Formula; Space group; Functional; Average volume per atom [Å^3/atom]; lab value
CaO6PbTi2; Pmn21, no. 31; DFT (r2SCAN); 11.8; -
Al3Mn; P-1, no. 2; DFT (r2SCAN); 15.1; -
As4BaNi2; Fddd, no. 70; DFT (r2SCAN); 20.9; -
α-cadmium sulfate; Pmn21, no. 31; DFT (r2SCAN); 12.2; volume 12.12 Å³/atom (diffraction)